First-principles data

compound & symmetry & system & functional & result & expt. \\
\hline
In3Al2As2Sb3 & Imm2 & -2.25% biaxial strain in the (001) plane & DFT (PBE) & d$_{max}$ from As to its first coordination shell 2.683 angstrom; perpendicular strain ε$_{⊥}$ along the (001) normal 2.315 % & - \\
TiZrCN & P4/mmm, No. 123 & - & DFT (r2SCAN) & electronic DOS in a window of about ±0.2 eV centered on the Fermi energy 0.290 states/eV per atom; mean Fermi speed 6.840 10⁵ m/s; G$_{VRH}$ 188.2 GPa; Hill Young's modulus E$_{H}$ 454.9 GPa; elastic modulus C$_{11}$ 527.4 GPa; elastic modulus C$_{12}$ 166.0 GPa & TiZrCN (alloy, Fm-3m): Young's modulus 430 GPa (sound velocity) \\
4H-ZnS & P6$_{3}$mc, No. 186 & - & DFT (PBEsol) & energy relative to the P3m1 phase 0.32 meV per atom & - \\
TaGaBa$_{2}$O$_{6}$ & Fm$\bar{3}$m, No. 225 & - & HSE06@PBE & theoretical direct band gap 5.802 eV & - \\